SeOCl2 (space group Pca21) by rev-vdW-DF2 -> volume per atom 22.7 Å³ per atom
germanium monoselenide (space group F-43m) by r²SCAN+rVV10 -> volume per atom 30.6 Å³ per atom [experimental value: GeSe (Pnma): volume 22.57 Å³/atom (diffraction)]
C54-titanium disilicide by PET-OMat-S (machine-learned potential) -> volume per atom 14.1 Å³ per atom [experimental value: volume 14.14 Å³/atom (diffraction)]
InRhMg2 (space group Cmcm) by PBEsol -> volume per atom 17.4 Å³ per atom
wurtsalt ZrZnN2 by BLYP -> volume per atom 13.0 Å³ per atom
ordered Mg0.5Zn0.5O (space group Cm), +0.8% (001) biaxial strain by rigid-ion Morse (force field) -> volume per atom 11.9 Å³ per atom
γ-PdCl2 (space group P21/c) by optPBE-vdW -> volume per atom 23.3 Å³ per atom [experimental value: PdCl2 (Pnnm): volume 23.33 Å³/atom (diffraction)]
PtRh2Lu3 (space group P4/mmm) by LDA -> volume per atom 18.1 Å³ per atom
CoIrScB2 (space group I-4m2) by r2SCAN -> volume per atom 11.2 Å³ per atom
PbIn3Ru2 (space group Pmma) by MACE-MPA-0 (machine-learned potential) -> volume per atom 22.4 Å³ per atom
ordered OsAl1.5Ga0.5 (space group C2) by WC -> volume per atom 14.0 Å³ per atom
Al2CuAu6 (space group C2/m), +2.4% (001) biaxial strain by MACE-MPA-0 (machine-learned potential) -> volume per atom 17.3 Å³ per atom
CdLi4N2 (space group C2/m), +2.4% (0001) biaxial strain by r2SCAN -> volume per atom 11.4 Å³ per atom
Ni2Co3Cu (space group Amm2) by EAM (force field) -> volume per atom 11.2 Å³ per atom
MoTa6 (space group I4/mmm), -3% (110) biaxial strain by r2SCAN -> volume per atom 17.2 Å³ per atom
Ni2PdMoGe2 (space group P4mm) by MACE-MPA-0 (machine-learned potential) -> volume per atom 13.8 Å³ per atom